Computed values

When Y$_7$CoAl$_{24}$O$_{48}$ (space group C2) is calculated with DFT (r2SCAN), the calculated density is 4.10 g/cm3, the energy relative to competing phases is 65 meV atom⁻¹ and the E$_{coh}$ is 6.54 eV atom⁻¹. When CdBeTe2 (space group I-42d) is calculated with HSE06+D3, the computed VBM–CBM gap is 2.64 eV. We ran DFT (r2SCAN) on a neutral O vacancy in Mg$_2$Ru$_3$O$_8$ (space group C2/m) (at the O-rich extreme) and found that its defect formation energy is 2.97 eV. When TiRh$_8$ (space group I4/mmm) is calculated with DFT (r2SCAN), the elongation ratio of the Wulff shape is 1.03, the degree of flatness of the equilibrium particle shape is 1, the percentage area of the main crystallographic form in the equilibrium habit is 43 %, the surface energy weighted by Wulff facet area fractions is 2.34 J/m^2, the energy of formation for a particle 5 nanometres in size is -0.020 eV atom⁻¹ and the sphericity of the Wulff shape is 0.96. When LiZnSb (space group F-43m) is calculated with DFT (r2SCAN), the E$_{form}$ is -0.45 eV atom⁻¹. When AuSb$_7$Te$_{16}$F$_{48}$ (space group P1) is calculated with r²SCAN+rVV10, the elastic shear modulus is 9 GPa and the Young's modulus (Y) is 23 GPa. When a Fe-for-In substitution in ordered In$_{0.25}$Al$_{0.75}$N (space group Cm) is calculated with r²SCAN, against HSE06's band edges, the donor ionization energy is 2.62 eV, the acceptor ionization energy ΔE$_A$ from the valence band edge is 3.28 eV and the depth of the defect's deepest level from the nearer band edge is 0.89 eV. We ran DFT (r2SCAN) on Mn2Se3 (space group C2/m) and found that its calculated density is 5.33 g/cm3, its energy relative to competing phases is 6 meV atom⁻¹, its E$_{coh}$ is 3.58 eV atom⁻¹ and its total DOS at the Fermi energy is 0.26 per eV per atom. When HfNb$_2$C$_3$ (space group C2/m) is calculated with DFT (r2SCAN), the elastic shear modulus is 211 GPa and the Young's modulus (Y) is 510 GPa. When the (001) surface of Zr$_2$SiAsTe$_2$ (space group P$\bar{4}$m2) is calculated with DFT (r2SCAN), the electron work function is 4.59 eV. We ran a hydrogen-like model (on r²SCAN+rVV10's band mass) on Ag on Ba's site in Ba3SiO (space group Pnma) (remark: a hydrogen-like estimate) and found that its acceptor ionization energy ΔE$_A$ from the valence band edge is 0.01 eV and its depth of the defect's deepest level from the nearer band edge is 0.01 eV. When Sr2BiV3O11 (space group P-1) is calculated with DFT (r2SCAN), the Raman efficiency of the most intense line above 50 cm⁻¹ is 144.1 10⁻⁹ per cm and steradian, the combined scattering efficiency of all Raman peaks above 50 cm⁻¹ (longitudinal optical phonons omitted) is 1633.2 10⁻⁹ per cm and steradian, the strongest-peak-to-total Raman area ratio A$_{peak}$/A$_{total}$ is 9 % and the maximum phonon frequency ω$_{max}$ at the Gamma point (no NAC) is 961 cm^-1. We ran DFT (r2SCAN) on Ca$_7$FePt$_{24}$O$_{48}$ (space group Cmmm) and found that its cell volume per atom is 11.8 Å3/atom. When Pb4Hf3TiO12 (space group Pm) is calculated with hybrid DFT (HSE06), the computed VBM–CBM gap is 3.90 eV. When ZnZrNb$_2$O$_8$ (space group P2/c) is calculated with r²SCAN, with faces that a learned potential relaxed and DFT didn't, the energy of formation of a 5 nm nanocrystal based on surface slabs optimised with an ML potential instead of DFT is -2.814 eV atom⁻¹. We ran DFT (r2SCAN) on a neutral Se vacancy in Ag2BeGeSe4 (space group I-4) (Se-rich) and found that its defect formation energy is 1.87 eV. We ran DFT (r2SCAN) on the (10$\bar{1}$2) surface of CoRu$_3$ (space group P$\bar{6}$m2) and found that its surface energy σ is 2.85 J/m^2. When Ta$_2$Nb$_3$B$_6$ (space group Cmmm) is calculated with DFT (r2SCAN), the B$_0$ is 291 GPa. We ran the study of adsorption in HSE06 (starting from r²SCAN's structures) on the (001) surface of Ti$_4$In$_2$C (space group I4$_1$/amd) and found that its ΔE_H* (HSE06) is -0.03 eV. When the (100) surface of SrAlSiN$_3$ (space group P2$_1$) is calculated with DD-RSH-CAM, as a correction to r²SCAN, the electron affinity χ calculated with DD-RSH-CAM is -1.07 eV and the DD-RSH-CAM ionization energy (IE) of the lowest-energy facet is 4.40 eV. When orthorhombic La$_2$TiO$_5$ is calculated with HSE06, of the electrons alone, at long wavelengths, the linear birefringence is 0.032 and the n is 1.984. When the (111) surface of Ta$_4$CN (space group C2/m) is calculated with the study of a molecule's splitting in DFT (r²SCAN, on a path from the gas that only a learned potential relaxed) (remark: on (111)), the H$_2$ dissociation barrier starting from the gas-phase molecule at the r2SCAN level is 0 eV. When the (110) surface of CuHg$_2$AlTe$_4$ (space group Pmn2$_1$) is calculated with DFT (r2SCAN), the surface energy σ is 0.15 J/m^2. When PtAgBi$_2$ (space group P$\bar{3}$m1) is calculated with DFT (r2SCAN), the computed VBM–CBM gap is 0.00 eV. When protoenstatite (magnesium metasilicate) is calculated with DFT (r2SCAN), the r2SCAN electronic dielectric constant is 2.68. Measurements on MgSiO3 (Pbca) find an electronic permittivity of 2.69 (along b, 60 K, polarised infrared reflectance). When calcium tellurate (space group Pbcn) is calculated with the study of doping limits (r²SCAN+rVV10, against HSE06's band edges), the p-type Fermi level limit above E$_v$ is 1.63 eV. We ran hybrid DFT (HSE06) on Cu$_6$VWSe$_8$ (space group F$\bar{4}$3m) and found that its computed VBM–CBM gap is 1.21 eV. When interstitial H in CuZn2AlSe4 (space group I-42m) is calculated with r²SCAN, against HSE06's band edges, the donor ionization energy is 0.96 eV, the depth of the defect's deepest level from the nearer band edge is 0.96 eV, the acceptor ionization energy ΔE$_A$ from the valence band edge is 1.29 eV and the formation energy of H_i⁺ at the VBM is 0.86 eV. We ran r²SCAN+rVV10 on Ba$_2$SnTe$_3$ (space group P$\bar{3}$m1) and found that its calculated density is 5.45 g/cm3, its energy relative to competing phases is 55 meV atom⁻¹ and its E$_{coh}$ is 4.02 eV atom⁻¹. We ran r²SCAN+rVV10 on the (11$\bar{2}$0) surface of Hf$_2$TaMn$_3$ (space group P6$_3$/mmc) and found that its surface energy σ is 2.60 J/m^2. We ran DFT (r2SCAN) on In$_2$HfO$_5$ (space group Pnma) and found that its calculated density is 7.91 g/cm3, its energy relative to competing phases is 109 meV atom⁻¹ and its E$_{coh}$ is 5.64 eV atom⁻¹. When a neutral N vacancy in ZrNb3N4 (space group P-6m2) is calculated with DFT (r2SCAN), the vacancy-induced change in total magnetic moment is 0.00 Bohr magnetons.